First-principles data

Within r²SCAN, the (11-23) surface of Ti8O13 (R-3) is found to have an ionization energy of 3.7 eV.

a rhombohedral La3YO6(21-34) slab (R-3) was studied in r²SCAN, where its ionization energy equals 4.3 eV.

Within r²SCAN+rVV10, a trigonal Sc2SeS2(0001) slab (P-3m1) is found to have an ionization energy of 6.5 eV.

The (001) face of kyanite (Al2SiO5) (P-1) was studied in r²SCAN+rVV10, where its ionization energy equals 7.5 eV.

Within r²SCAN, the (01-12) surface of CaUO4 (R-3m) is found to have an ionization energy of 6.8 eV.

Within r²SCAN+rVV10, a perovskite BaZrS3(100) slab is found to have an ionization energy of 6.2 eV.

The (0001) surface of Mg2In2Se4S (P-3m1) was studied in r²SCAN, where its ionization energy equals 5.6 eV.

Within r²SCAN+U, a monoclinic Na2MnO3(10-1) slab (C2/m) is found to have an ionization energy of 4.6 eV.

The (100) surface of BaTi2O5 (Pnma) was studied in r²SCAN, where its ionization energy equals 4.9 eV.

Within r²SCAN+rVV10, an epsilon-In2S3(0001) slab is found to have an ionization energy of 7.0 eV.

Within r²SCAN+rVV10, a rhombohedral KLaS2(10-14) slab (R-3m) is found to have an ionization energy of 5.0 eV.

Within r²SCAN, the (102) surface of HgZn3Te4 (I-42m) is found to have an ionization energy of 5.3 eV.

Within r²SCAN+rVV10, a monoclinic Rb2Cd2Si2O7(11-1) slab (C2/c) is found to have an ionization energy of 4.7 eV.

Within r²SCAN+rVV10, an orthorhombic Ag2HgSiS4(110) slab (Pmn2_1) is found to have an ionization energy of 5.7 eV.

an orthorhombic Er3B5O12(001) slab (Pmna) was studied in r²SCAN (remark: 4f levels left out), where its ionization energy equals 6.0 eV.

Within r²SCAN, an orthorhombic BaSi2B2O8(100) slab (Pnma) is found to have an ionization energy of 6.9 eV.

a cubic PoO2(110) slab (Fm-3m) was studied in r²SCAN+rVV10, where its ionization energy equals 5.1 eV.

Within r²SCAN, a tetragonal AgMg2AlSe4(102) slab (I-42m) is found to have an ionization energy of 5.9 eV.

an α-GeS(100) slab was studied in r²SCAN+rVV10, where its ionization energy equals 5.1 eV. When GeS (orthorhombic layered, Pnma) is measured, the ionisation energy is 5.74 eV (XPS).

Within r²SCAN+U, a triclinic Cr8O21(012) slab (P-1) is found to have an ionization energy of 7.7 eV.

a M-TbTaO4(010) slab was studied in r²SCAN (remark: 4f levels left out), where its ionization energy equals 7.8 eV.

a tetragonal Cu2BeSiTe4(102) slab (I-42m) was studied in r²SCAN, where its ionization energy equals 5.0 eV.

a rhombohedral Sr2Zr7O16(11-23) slab (R-3) was studied in r²SCAN+rVV10, where its ionization energy equals 6.6 eV.

a tetragonal CsCd4P3(001) slab (P4/mmm) was studied in r²SCAN+rVV10, where its ionization energy equals 2.1 eV.